* In9Co2K (P6/mmm, #191), neutral Co vacancy, 24 atoms per supercell: PBE mean outward NN displacement Δr around the defect -0.004 angstrom, maximum host-atom displacement 0.125 angstrom
* TiHfSi4 (C2/m, #12): PBEsol electronic density of states near the Fermi level (within about 0.4 eV) 0.281 states/eV per atom
* SrBa4 (I4/m, #87): PBEsol unit-cell parameter a 10.82 angstrom, lattice constant c 4.852 angstrom, mass per unit volume 3.725 g/cc, mean distance to the closest neighbouring atom 4.185 angstrom, minimum atomic pair distance r_min 4.185 angstrom
* NaCl-type BiHo: r2SCAN volume per atom 31.7 Å³/atom [measured: volume = 30.20 Å³/atom (diffraction)]